Computed values

According to r2SCAN, CaInY (space group P3m1, No. 156) has a mean Bader basin volume (Ca) of 16.3 Å³, a mean Bader basin volume (Y) of 21.8 Å³ and a mean Bader basin volume (In) of 50.4 Å³.
At the r2SCAN level, CuNiSc2 (space group P4/mmm, No. 123) shows a mean Bader basin volume (Sc) of 11.2 Å³, a mean Bader basin volume (Ni) of 21.6 Å³ and a mean Bader basin volume (Cu) of 21.0 Å³.
At the r2SCAN shifted to the HSE06 gap level, NbO12Pa3Tl4 (space group Im-3m, No. 229) shows a refractive index at long wavelengths of 2.35, an electronic permittivity of 5.50, a refractive index at 589 nm of 2.44, a Abbe number of 20, an onset of direct absorption at 1 per μm of 3.89 eV and a calculated onset above band gap of 0.39 eV.
At the r2SCAN+U level, F6KMn (space group P-1, No. 2) shows an effective density of valence states at 300 K of 6.2e+20 per cm³, a distance to the next valence band of its spin of 0.10 eV and a distance to the valence top of the other spin of 0.33 eV.
At the r2SCAN level, La2MgSe5Zn (space group Cmc21, No. 36) shows a hole mass (along b) of 0.44 m_e, a hole mass (along c) of 1.1 m_e and a hole mass (along a) of 1.4 m_e.
According to HSE06, C7H6Cl2O3S (space group P-1, No. 2) has a calculated least direct gap of 3.68 eV and a calculated band gap with spin-orbit coupling of 3.60 eV.
At the r2SCAN+U+rVV10 level, Br6CoCs2Pb (space group C2/m, No. 12) shows a nearest neighbours (Co–Br) of 2.63 Å, a nearest neighbours (Pb–Br) of 2.97 Å and a nearest neighbours (Cs–Br) of 3.69 Å.
According to r2SCAN, Ce2NaO12P3 (space group Cc, No. 9) has a nearest neighbours (P–O) of 1.52 Å, a nearest neighbours (Ce–O) of 2.27 Å and a nearest neighbours (Na–O) of 2.37 Å.
According to r2SCAN+rVV10, K3S2Se2Ta (space group Fmm2, No. 42) has an energy above hull of 8 meV/atom, a cohesive energy of 4.22 eV/atom, a density of 3.59 g/cm³ and a formation energy with spin-orbit coupling of -1.386 eV/atom.
According to r2SCAN, BaEu2PdO5 (space group P4/mbm) has a mean Bader basin volume (Ba) of 22.6 Å³, a mean Bader basin volume (Eu) of 14.5 Å³, a mean Bader basin volume (Pd) of 16.1 Å³ and a mean Bader basin volume (O) of 12.6 Å³.
At the r2SCAN+rVV10 level, Nd2Se5U (space group Pnma, No. 62) shows a distance to the next valence band of its spin of 0.22 eV.
At the r2SCAN level, Ca2PRh (space group Amm2, No. 38) shows a plasma frequency of 2.06 eV, a rms Fermi velocity of 3.57 ×10⁵ m/s, a resistivity times mean free path of 44.3 ×10⁻¹⁶ Ω m², a lowest plasma frequency of 1.47 eV, a highest plasma frequency of 2.88 eV and a resistivity times mean free path along best axis of 23.3 ×10⁻¹⁶ Ω m².
At the r2SCAN level, AgCa2Y (space group P4mm, No. 99) shows a permittivity at 633 nm (ε1) of -8.8 and a permittivity at 633 nm (ε2) of 7.6.
According to GW (G₀W₀@r2SCAN), BiO3Y (space group R3c, No. 161) has a calculated least direct gap of 4.93 eV, a quasiparticle weight at valence top of 0.76, a quasiparticle weight at conduction bottom of 0.82, a calculated band gap with spin-orbit coupling of 4.21 eV and a calculated least direct gap with spin-orbit coupling of 4.40 eV. As measured, BiO3Y (defective fluorite-type cubic, Fm-3m) has a smallest direct gap of 3.6 eV (film, spectroscopic ellipsometry and optical transmission).
At the r2SCAN level, Au2Mn3Pd3 (space group Cmmm, No. 65) (remark: metallic, and in good metals electrons carry most of the heat) shows a bulk over shear modulus of 2.47, a longitudinal sound speed of 4.34 km/s, a transverse sound speed of 2.22 km/s, a mean sound speed of 2.49 km/s, a Debye temperature of 297 K and a minimum lattice thermal conductivity of 0.79 W/(m K).
At the r2SCAN+rVV10 level, GdP2S8Tl3 (space group P21, No. 4) shows a Curie Weiss temperature of 0.30 K.
According to r2SCAN, In5Sc4Zn2 (space group P2/m, No. 10) has a volume of 21.3 Å³ per atom.
According to r2SCAN, Ba4SrNb3O12 (space group Im-3m) has a nearest neighbours (Nb–O) of 1.90 Å, a nearest neighbours (Sr–O) of 2.31 Å and a nearest neighbours (Ba–O) of 2.98 Å.
At the r2SCAN+U level, Cd4CrO8Pa (space group R3m, No. 160) shows a largest spin moment within a sphere of 2.43 μB.
At the r2SCAN shifted to the HSE06 gap level, Li16N8Nb2O (space group R-3, No. 148) shows an onset of direct absorption at 1 per μm of 4.61 eV, a calculated onset above band gap of 0.09 eV, an onset of direct absorption at 10 per μm of 4.76 eV, a direct absorption at 589 nm of 0.00 per μm and an efficiency of an ideal solar cell 0.5 μm thick by direct absorption of 0.0 %.
At the r2SCAN level, Au2Ba8IrZn (space group P2/m, No. 10) shows a nearest neighbours (Ba–Ir) of 3.05 Å, a nearest neighbours (Ba–Au) of 3.27 Å and a nearest neighbours (Ba–Zn) of 3.34 Å.
According to r2SCAN, Bi3Cl2LiO4 (space group Amm2, No. 38) has an electron mass (along a) of 0.34 m_e, an electron mass (along b) of 0.34 m_e and an electron mass (along c) of 3.8 m_e.
At the r2SCAN+rVV10 level, Ba2OTe (space group Cmcm, No. 63) shows a bulk over shear modulus of 2.26, a longitudinal sound speed of 3.42 km/s, a transverse sound speed of 1.80 km/s, a mean sound speed of 2.01 km/s, a Debye temperature of 187 K and a minimum lattice thermal conductivity of 0.38 W/(m K). When Ba2OTe (P4/nmm) is measured, the Debye temperature is 158 K (calorimetric, T^3 term of heat capacity).
According to r2SCAN, BeF6KY (space group P21/m, No. 11) has an elastic constant (C46) of -5.1 GPa.